DFT results

formula, symmetry, system, method, remark, result, measured
Pd2Pt2Si, Cmmm, -, PET-OMat-S (machine-learned potential), -, "G_Hill 52.10 GPa; Young's modulus E in the Hill approximation 142.7 GPa; ν (Hill average) 0.369; polycrystalline longitudinal elastic wave velocity vl 4.333 km/s; speed of sound (shear waves, polycrystal) 1.973 km/s; Debye characteristic temperature from elastic data 264.7 K", -
Rb2ZrClBr5, I4mm, -, DFT (PBEsol), without LO-TO splitting, ω_max(Γ) 303 cm^-1, -
Lu2SiSe, R-3m, -, DFT (PBEsol), -, Debye characteristic temperature from elastic data 270.3 K, -
fcc cobalt, -, -, r2SCAN-L, -, total magnetic moment per atom 1.7 μB/atom, "saturation moment per atom = 1.7 μB (fcc, approximate value)"
K3MoSe4, I-43m, -, v2-sregTM, -, total magnetic moment per atom 0.1 μB/atom, -
MnPd8, I4/mmm, in the ferromagnetic phase, HSE12s, -, total magnetic moment per atom 0.8 μB/atom, -
copper metavanadate, P-1, -, DFT (PBEsol), doubtful: the cell's symmetry or starting geometry may have kept it from a lower structure, unit-cell parameter a 3.590 Å; length of lattice vector b 4.956 Å; cell length c 6.727 Å; mass per unit volume 3.829 g/cm3, "a = 3.543 Å (diffraction, on the paper's own axes)"
MnFe4PdPt2, Pmmm, lattice parameters set to MnFe4PdNi2 values, r2SCAN meta-GGA, -, electronic density of states near the Fermi level (within about 0.2 eV) 0.558 states/eV per atom; degree of spin polarisation around EF -49.43 %; maximum atom-resolved spin moment 3.528 Bohr magnetons, -